Computed values

* BN (F-43m), +3% uniaxial strain along [111]: GFN1-xTB (tight binding) lowest zone-center optical phonon frequency (negative if imaginary) 926.4 cm^-1
* CdZn2O3 (#36), -2% biaxial strain in the (001) plane: MACE-MPA-0 (machine-learned potential) average volume per atom 13.5 A^3/atom
* LaB2 (I4/mmm): PBE+D3(BJ) lowest zone-center optical phonon frequency (negative if imaginary) 158.1 cm^-1
* GaAl3O6 (R3), -2% uniaxial strain along [11-20]: GGA-PBEsol (remark: doubtful) direction-averaged hole mass mh (harmonic mean) 1.691 m_e
* Cu3PSb (#187): r²SCAN theoretical energy band gap 0.00 eV
* corundum-type In2O3, +3% biaxial strain in the (0001) plane: GGA-PBE direction-averaged hole mass mh (harmonic mean) 2.422 m_e
* InGaAl2O6 (Cm): PBE+D3 (remark: doubtful) direction-averaged hole mass mh (harmonic mean) 4.536 m_e
* Al4Se3S (#156), -1.5% biaxial strain in the (0001) plane: PBE+D3(BJ) average electron effective mass 0.83 m_e
* BaPbZr2O6 (P4/mmm): B3LYP theoretical min. direct gap 5.196 eV
* NaLiNb2O6 (#146): WC average electron effective mass 1.27 m_e
* Mn2SSe (R-3m), spins alternating (10-10) planes: GGA-PBE average volume per atom 18.1 A^3/atom
* ScNiO3 (#62): PBE+U theoretical band gap on the k-point mesh, which may exceed the true gap (0 if below 0.1 eV) 0.22 eV
* B12GeC2 (#8): GLLB-SC (remark: doubtful) average electron effective mass 0.42 m_e
* TiTaO4 (Cmmm): GGA-PBE formation energy from the elements -2.86 eV atom⁻¹
* PdNiSn2 (Pmc21), +3% uniaxial strain along [010]: GGA-PBEsol average volume per atom 17.9 A^3/atom
* cubic perovskite KNiF3 (Pm-3m): GGA-PBE (remark: not the ground state) average volume per atom 13.5 A^3/atom
* CoNiAl2 (#123), at 16 GPa: GGA-PBEsol DOS within ~0.2 eV of EF 0.515 states/eV per atom, average electron speed at the Fermi level 4.086 10⁵ m/s
* Ge3Hf3N8 (#174), -2% biaxial strain in the (0001) plane: GGA-PBEsol a-axis lattice constant 8.344 Å, unit cell dimension c 3.291 Å, crystal density 7.241 g/cc, mean nearest-neighbour distance 1.892 Å, shortest center-to-vertex distance in the Hf coordination polyhedron 1.990 Å, distance from Hf to its farthest first-shell neighbor 2.077 Å
* Cs2PbSnCl6 (#83), -1% uniaxial strain along [110]: HSE06@PBE theoretical energy band gap 1.92 eV
* Fe6PtCu (#123): PET-OMat-S (machine-learned potential) Hill-averaged shear modulus GH 43.82 GPa, isotropic Young's modulus in the Voigt–Reuss–Hill (VRH) scheme 118.8 GPa, C11 172.6 GPa, C12 111.2 GPa, C13 129.4 GPa, C33 147.4 GPa
* Ga2TeSe (P3m1), at 6 GPa: r2SCAN+D3(BJ) a-axis lattice constant 3.797 Å, unit cell dimension c 30.63 Å, crystal density 6.009 g/cc, mean nearest-neighbour distance 2.438 Å, shortest center-to-vertex distance in the Se coordination polyhedron 2.447 Å, distance from Se to its farthest first-shell neighbor 2.451 Å
* Ti2YAl3O9 (#65): SevenNet-l3i5 (machine-learned potential) average volume per atom 9.9 A^3/atom
* beta-Si3N4, started as P63: GGA-PBEsol average volume per atom 10.5 A^3/atom [experimental value: volume = 10.39 Å³/atom (200 K, diffraction)]
* BaPbSO6 (#216): LDA incompressibility 113 GPa